W3C15As2O15 (P-1): theory against experiment

### Volume
| source | value | notes |
|---|---|---|
| r²SCAN+rVV10 | 16.13 Å³/atom | calculated |
| measured | 17.04 Å³/atom | diffraction |